{"compound": "Ge3 S2 Se2 Sn1", "space_group": "Pm, no. 6", "system": "ε_biax = +0.8% in the (001) plane", "method": "PBE0@PBE", "calculated bandgap [eV]": 2.10}
{"compound": "Co2 Fe3 Pt1", "space_group": "P4/mmm, no. 123", "method": "DFT-PBE", "net magnetic moment μ [μB per atom]": 1.98}
{"compound": "O4 Sn3 Zn1", "space_group": "P1̄, no. 2", "method": "PBE+D3(BJ)", "calculated bandgap [eV]": 0.89}
{"compound": "Ba2 O6 Sn1 Ti1", "space_group": "P4/mmm, no. 123", "method": "DFT-PBE", "unit-cell parameter a [angstrom]": 4.106, "cell length c [angstrom]": 8.171, "calculated density [g/cm3]": 6.476, "mean nearest-neighbour (NN) spacing [angstrom]": 2.185, "shortest Sn–neighbor distance in the first coordination shell [angstrom]": 2.053, "longest Sn–X distance (X = first-shell neighbor) [angstrom]": 2.124}
{"compound": "Al1 As1 In2 P2", "space_group": "Imm2, no. 44", "method": "DFT-PBEsol", "lowest zone-centre optic mode frequency (negative when imaginary) [cm^-1]": 67.27}
{"compound": "Co3VAsO8", "space_group": "C2/m", "method": "PBE+U", "volume per atom [Å³ per atom]": 11.3}
{"compound": "Ca1 Cl1 F1", "space_group": "P4/nmm, no. 129", "system": "ε_biax = -0.75% in the (001) plane", "method": "DFT (LDA)", "calculated bandgap [eV]": 5.32}
{"compound": "As1 Br1 Cd1 Zn1", "space_group": "R3m, no. 160", "method": "r2SCAN0", "calculated bandgap [eV]": 0.74}
{"compound": "Al1 Bi2 Fe1 O6", "space_group": "C2/m, no. 12", "method": "DFT (r2SCAN)", "DOS near E_F (about ±0.2 eV) [states/eV per atom]": 0.245, "spin polarisation in the vicinity of the Fermi level [%]": -53.69}
{"compound": "Mo2 Re1 S5 Se1", "system": "free-standing 2D crystal, in-plane strain: -0.8%, biaxial", "method": "DFT-PBE", "remark": "doubtful", "DOS near E_F (about ±0.2 eV) [states/eV per atom]": 0.563}
{"compound": "Cu3 O4 V1", "space_group": "I4̄2m, no. 121", "expt.": "optical gap = 1.17 eV (roughly, at an unstated temperature, by diffuse reflectance, on a powder)", "method": "r2SCAN+SOC", "calculated bandgap [eV]": 0.42}
{"compound": "InGa4YN6", "space_group": "P3m1", "system": "-1.5% biaxial strain in the (0001) plane", "method": "WC", "calculated bandgap [eV]": 0.70}
{"compound": "Ge4 S1 Se1 Te2", "space_group": "Pm, no. 6", "method": "DFT (r2SCAN)", "calculated bandgap [eV]": 0.67}
{"compound": "Au2 S3 Sn1", "space_group": "Cc, no. 9", "method": "DFT-PBEsol", "calculated bandgap [eV]": 1.21}
{"compound": "Hg1 Pb4 Sn1 Te6", "space_group": "P3̄m1, no. 164", "method": "MACE-MPA-0 (machine-learned potential)", "heat of formation [eV per atom]": -0.34}
{"compound": "Al7 Co3 Ti6", "space_group": "Pmm2, no. 25", "system": "[100]–[010] shear strain: +2.4%", "method": "DFT-PBE", "net magnetic moment μ [μB per atom]": 0.05}